cubic perovskite CsCdBr₃ was studied in DFT (PBEsol), where its mean electron mass equals 0.14 m_e.

Within MACE-MPA-0+D3(BJ) (machine-learned potential), Bi1 O6 Sc1 Sn2 (No. 44) (at 2 GPa) is found to have a volume of 15 Å³/atom.

Within EAM (force field), Fe5Pt3 (Im-3m) is found to have a volume of 12 Å³/atom.

Within DFT (r2SCAN), TaVN2 (P-6) (+1.5% uniaxial strain along [1-100], other dimensions held) (remark: doubtful) is found to have a density of states within about 0.4 eV of the Fermi level of 0.282 states/eV per atom.

Within DFT (PBEsol), fcc Au is found to have a volume of 17 Å³/atom. Experimentally, it has a volume of 16.96 Å³/atom (diffraction).

Within DFT (PBE), Al1 As1 In1 Sb1 (No. 160) is found to have a density of 4.729 g/cm³, a mean distance to the nearest neighbour of 2.646 Å, a lattice constant a of 4.363 Å, a lattice constant c of 21.63 Å and a mean distance from the In site to its 4 nearest neighbours of 2.749 Å.

Within DFT (r2SCAN), C1 N1 Nb1 W1 (No. 156) is found to have a density of states within about 0.2 eV of the Fermi level of 0.109 states/eV per atom.

Within PW91, C2 Ta1 V1 (No. 123) is found to have a density of states within about 0.2 eV of the Fermi level of 0.515 states/eV per atom and a mean Fermi velocity of 5.083 10⁵ m/s.

Ag1 Cd2 Fe1 Te4 (No. 8) (+2% biaxial strain in the (001) plane) was studied in DFT (PBE), where its volume equals 33 Å³/atom.

Fe6 Ni5 Pt1 (No. 123) (-0.8% uniaxial strain along [110]) was studied in PET-OMat-S (machine-learned potential), where its volume equals 12 Å³/atom.

Within DFT (PBEsol), O6 Pb2 Sn1 Zr1 (No. 99) is found to have a mean electron mass of 0.36 m_e.

Within DFT (PBEsol), CdHgS2 (P3m1) (-1% uniaxial strain along [11-20]) is found to have a lattice constant a of 4.152 Å, a lattice constant c of 13.55 Å, a density of 6.238 g/cm³, a mean distance to the nearest neighbour of 2.533 Å, a shortest distance from S to its first shell of neighbours of 2.526 Å and a longest distance from S to its first shell of neighbours of 2.549 Å.

Cu1 Ga1 O2 (No. 33) (-1% biaxial strain in the (100) plane) was studied in DFT (PBEsol), where its volume equals 12 Å³/atom. Measurements on unstrained Cu1 Ga1 O2 (Pna21) find a volume of 11.90 Å³/atom (293 K, diffraction).

Within DFT (PBE), As1 H2 I1 Na2 (No. 6) is found to have a density of 3.211 g/cm³, a mean distance to the nearest neighbour of 2.208 Å, a lattice constant a of 4.999 Å, a lattice constant b of 3.920 Å, a lattice constant c of 6.654 Å and a β of the conventional cell of 97.76 °.

zinc-blende ZnSe (No. 216) was studied in DFT (LDA), where its lattice constant a equals 5.556 Å, its density equals 5.590 g/cm³, its mean distance to the nearest neighbour equals 2.406 Å and its shortest distance from Zn to another atom equals 2.406 Å. Experiment gives it a = 5.66 Å (cF8) and a density of 5.3 g/cm³ (zincblende, 300 K).

Au5Sn (R32) was studied in PET-OMAD-S (machine-learned potential), where its energy of formation equals -0.1 eV/atom. When it is measured, the formation enthalpy is -34.8 kJ/mol, or -0.0601 eV/atom (ζ′, hcp).

As1 Mg2 P1 Sr1 (No. 99) was studied in DFT (r2SCAN), where its volume equals 27 Å³/atom.

La1 Nb1 O8 Si2 (No. 119) was studied in DFT (PBEsol) (remark: doubtful), where its hole mass (harmonic mean over directions) equals 1.351 m_e.

Within DFT (PBE), a free-standing 2D crystal of Ga1 In2 S9 Sb3 (remark: doubtful) is found to have an electron affinity of 5.0 eV.

Mg1 O6 Zn5 (No. 21) (+1.5% uniaxial strain along [001]) was studied in SevenNet-0 (machine-learned potential), where its volume equals 12 Å³/atom.

InN (P-6m2) was studied in SevenNet-l3i5 (machine-learned potential), where its energy relative to the wurtzite structure equals 512.8 meV/atom.

Within PET-OMat-S (machine-learned potential), Hg2 S2 Se1 Te1 Zn2 (No. 6) (-1% biaxial strain in the (001) plane) is found to have a volume of 26 Å³/atom.

Within PET-MAD-S 1.6 (machine-learned potential), Al2 Ni1 (No. 164) (-1.6% uniaxial strain along [0001]) is found to have an energy relative to the unstrained cell of 2.953 meV/atom and a uniaxial stress, positive in tension of -4.414 GPa.

Al2 As3 Ga4 P3 (No. 1) (-3% uniaxial strain along [010]) was studied in GFN1-xTB (tight binding), where its volume equals 22 Å³/atom.